Computed values

| crystal | space group | case | functional | remark | formation energy per atom [eV per atom] | experiment |
|---|---|---|---|---|---|---|
| Co₂NiIrAl₄ | P4/mmm, tetragonal | (1+1) SL | PBEsol | - | -0.7 | - |
| LiGaSeS | P2/m, monoclinic | (1+1) SL | PBEsol | - | -0.8 | - |
| RbNbO₃ (rubidium niobate) | P4mm, tetragonal | - | MACE-MPA-0 (machine-learned potential) | - | -2.5 | - |
| NaNbO3 | Amm2 | - | PBEsol | - | -2.6 | NaNbO3 (orthorhombic perovskite, Pbcm): formation enthalpy -1299 kJ/mol (powder, 298 K, oxide melt solution calorimetry with thermochemical cycle) |
| GaTe (gallium monotelluride) | - | two-dimensional structure | r2SCAN+rVV10 | doubtful: it includes the strain energy of another functional's geometry | -0.4 | - |
| CoAg | P6̄m2, hexagonal | - | PBE+D2 | - | 0.5 | - |
| KLiTa2O6 | R3 | - | PBE | doubtful: it includes the strain energy of another functional's geometry | -2.6 | - |
| ordered Hf₁.₅Zr₁.₅O | P321, trigonal | (1+1) SL | RPBE | doubtful: it includes the strain energy of another functional's geometry | -1.2 | - |
| Ta₂NbN₃ | P6̄2m, hexagonal | - | PET-OMat-S (machine-learned potential) | - | -1.2 | - |
| ordered Ga₀.₇₅Al₀.₂₅Sb | Amm2, orthorhombic | - | PBEsol | - | -0.1 | - |
| NiAs-type NiBi | P63/mmc | - | LAK | doubtful: it includes the strain energy of another functional's geometry | 0.2 | formation enthalpy -1.85 kcal/mol (298 K) |
| TlPbI3 | Cmcm | - | r2SCAN | - | -0.9 | - |